First-principles data

- KGdS2 in R-3m, no. 166: DFT-HSE06 maximum spin magnetic moment on a single atom 6.864 Bohr magnetons
- VWO4 in Pmn21, no. 31, 2 + 2 superlattice: HISS maximum spin magnetic moment on a single atom 1.583 Bohr magnetons
- MnPtSe2S2 in P21/m, 2 + 2 superlattice: rev-vdW-DF2 maximum spin magnetic moment on a single atom 2.763 Bohr magnetons
- CeCuSi in P63/mmc, no. 194: TASK maximum spin magnetic moment on a single atom 0.741 Bohr magnetons [lab value: ordered moment 1.25 μB (polycrystal, for Ce, 2.5 K, neutron powder diffraction)]
- paramontroseite VO2: HISS maximum spin magnetic moment on a single atom 0.870 Bohr magnetons
- CrSCl, freestanding sheet, two layers, parallel, Cl over Cl: TM maximum spin magnetic moment on a single atom 2.968 Bohr magnetons
- Gd2Ir3Rh3C2 in R-3m, 1 + 1 superlattice: DFT-HSE06 maximum spin magnetic moment on a single atom 6.881 Bohr magnetons
- 1T-VTe2: HSEsol maximum spin magnetic moment on a single atom 1.847 Bohr magnetons
- ErPS4 in I41/amd, no. 141: TASK maximum spin magnetic moment on a single atom 2.738 Bohr magnetons
- MnCdSe2 in P-3m1, 1 + 1 superlattice: DFT-PBEsol maximum spin magnetic moment on a single atom 4.231 Bohr magnetons
- RbGdSeS in P2/m, no. 10: DFT-HSE06 maximum spin magnetic moment on a single atom 7.021 Bohr magnetons
- MgMnSe2 in P4/nmm, no. 129, 2 + 2 superlattice: MVS (remark: not the ground state) maximum spin magnetic moment on a single atom 4.509 Bohr magnetons
- Sr2FeCuO4 in C2/m, no. 12, 2 + 2 superlattice: DFT-r2SCAN (remark: not the ground state) maximum spin magnetic moment on a single atom 2.592 Bohr magnetons
- NaCuMnSe2 in P3m1, no. 156: DFT (LDA) maximum spin magnetic moment on a single atom 4.066 Bohr magnetons
- AgFeCl3I in P1, no. 1: LDA+U maximum spin magnetic moment on a single atom 3.942 Bohr magnetons
- NaFeF3 in Cmcm, no. 63: DFT-HSE06 maximum spin magnetic moment on a single atom 3.749 Bohr magnetons [lab value: NaFeF3 (Pnma): ordered moment 4.25 μB (for Fe, at 2 K, by neutron diffraction, on a powder)]
- Eu2HFCl2 in P21/m, no. 11, 2 + 2 superlattice: DFT-HSE06 maximum spin magnetic moment on a single atom 6.722 Bohr magnetons
- Mn2FeIr2CoAl2 in P-4m2, no. 115: DFT-HSE06 maximum spin magnetic moment on a single atom 3.946 Bohr magnetons
- B19 TiAu in Pmma, no. 51: AM05 (remark: doubtful: the result may owe much to the strain of another method's geometry) maximum spin magnetic moment on a single atom 0.422 Bohr magnetons [lab value: ordered moment 0.15 μB (orthorhombic Pmma, for Ti, neutron diffraction)]
- Rb2MnCl4 in I4/mmm, no. 139: MGGAC (remark: not the ground state) maximum spin magnetic moment on a single atom 4.580 Bohr magnetons [lab value: ordered moment 4.4 μB (tetragonal, for Mn, 4.2 K)]
- M'-type GdTaO4: DFT-PBEsol maximum spin magnetic moment on a single atom 6.784 Bohr magnetons
- LaGdTa2O8 in P2, no. 3, 1 + 1 superlattice: mBEEF maximum spin magnetic moment on a single atom 6.824 Bohr magnetons
- MgMnMo2O8 in P-1, no. 2, 2 + 2 superlattice: LDA+U (remark: not the ground state) maximum spin magnetic moment on a single atom 4.440 Bohr magnetons
- BaSrFeRuO6 in R-3m, 2 + 2 superlattice: DFT-r2SCAN maximum spin magnetic moment on a single atom 3.999 Bohr magnetons
- CrHfC2 in I41/amd, no. 141: HSEsol maximum spin magnetic moment on a single atom 2.161 Bohr magnetons
- GdRh3C in Pm-3m: DFT-HSE06 maximum spin magnetic moment on a single atom 6.891 Bohr magnetons